DFT (LDA) gives Al3PAs2 (space group Imm2, #44) a volume of 21.6 Å³/atom.

SevenNet-0 (machine-learned potential) predicts that Si4C3Ge (space group P-43m, #215) has a volume of 12.7 Å³/atom.

DFT (PBEsol) predicts that NaLuHf2O6 (space group Pmm2, #25) has a volume of 13.4 Å³/atom.

DFT (LDA) predicts that Sn5Si7 (space group P3m1, #156) (+0.8% biaxial strain in the (10-10) plane) has a volume of 25.0 Å³/atom.

DFT (PBEsol) predicts that B20 RuGe (space group P2_13, #198) (-3% biaxial strain in the (001) plane) has a volume of 13.8 Å³/atom.

PET-MAD-S 1.6 (machine-learned potential) gives TaReMo2P4 (space group Pmm2, #25) (-1% biaxial strain in the (001) plane) a volume of 14.4 Å³/atom.

DFT (r2SCAN) gives AlIn5NAs5 (space group Pm) a volume of 24.8 Å³/atom.

DFT (PBEsol) predicts that PbCO3 (space group R3m, #160) has a volume of 13.0 Å³/atom. When PbCO3 (Pnma) is measured, the volume is 13.50 Å³/atom (diffraction).

SevenNet-l3i5 (machine-learned potential) gives Fe3Co4Ni5 (space group Pmm2) a volume of 11.0 Å³/atom.

DFT (PBE) gives Ru2IrCuAl4 (space group Pmmm) (+2.25% biaxial strain in the (100) plane) a volume of 13.9 Å³/atom.

MACE-MPA-0 (machine-learned potential) predicts that IrAl2 (space group I4/mmm, #139) has a volume of 14.3 Å³/atom.

DFT (LDA) predicts that CaTiO2S (space group P4/mmm, #123) has a volume of 14.1 Å³/atom.

MACE-MPA-0 (machine-learned potential) predicts that A-type Y2O3 has a volume of 13.9 Å³/atom. As measured, Y2O3 (Ia-3) has a volume of 14.90 Å³/atom (295 K, diffraction).

vdW-DF-cx gives Mo6PtNi (space group P4/mmm, #123) a volume of 14.7 Å³/atom.

PET-MAD-S 1.6 (machine-learned potential) gives PbSi5N8 (space group I-4) a volume of 10.7 Å³/atom.

MS2 predicts that Sc (space group Im-3m) has a volume of 25.2 Å³/atom. Experiment gives Sc (P63/mmc) a volume of 24.97 Å³/atom (diffraction).